DFT results

Rh, thin film exposing the (111) face, ~11 Å thick, outermost Rh replaced by Au
functional: GGA-PBEsol
density of electronic states g(E) within roughly 0.2 eV on either side of the Fermi level: 1.147 states/eV per atom

h-WO₃ [P6/mmm]
functional: r²SCAN
computed Eg: 0.97 eV
experiment: WO3 (hexagonal, P6/mmm): band gap 2.74 eV (nanostructure, UV-vis diffuse reflectance)

monoclinic GaAl₂In₃N₆ (010) surface [Cm], d_slab = 14.9 Å
functional: PBE+D3
computed direct band gap: 0.853 eV

monoclinic ordered In₀.₄Ga₀.₆N [C2]
functional: GGA-PBE
remark: doubtful: it includes the strain energy of another functional's geometry
formation energy: -0.15 eV per atom

face-centered cubic Co (001) surface, d_slab = 8.8 Å
functional: MEAM (force field)
surface energy: 2.28 J m-2
experiment: Co (Fm-3m): mean surface energy 2.282 J/m² (high temperature, near melting point)

tetragonal ordered Si₂.₅Ge₁.₅C [I-4m2]
functional: GGA-PBE
volume per atom: 16.6 A^3/atom

monoclinic SnZn₂GeO₆ [C2/m]
functional: GGA-PBEsol
formation energy: -1.62 eV per atom

cubic Ti₂Ni [Fm-3m]
functional: GGA-PBEsol
density of electronic states g(E) within roughly 0.4 eV on either side of the Fermi level: 1.571 states/eV per atom

4H-SnS₂, two-dimensional crystal, 3-layer slab
functional: PBEsol+D3
mh* (harmonic average over directions): 1.660 m_e

tetragonal WGeSi (110) surface [I4mm], d_slab = 7.0 Å
functional: GGA-PBE
mean NN distance: 2.551 Å
distance between the top and bottom atomic planes of the slab: 5.125 Å
shortest interatomic distance: 2.498 Å

Zr [Fm-3m], (001) surface, 4.5 Å film
functional: GGA-PBEsol
computed Eg: 0.00 eV
experiment: bulk Zr (phase not stated): band gap 0 eV (a metal, no gap)

tetragonal NbTa₂C₃ (001) surface [I4/mmm], d_slab = 6.7 Å
functional: GGA-PBEsol
WF: 3.67 eV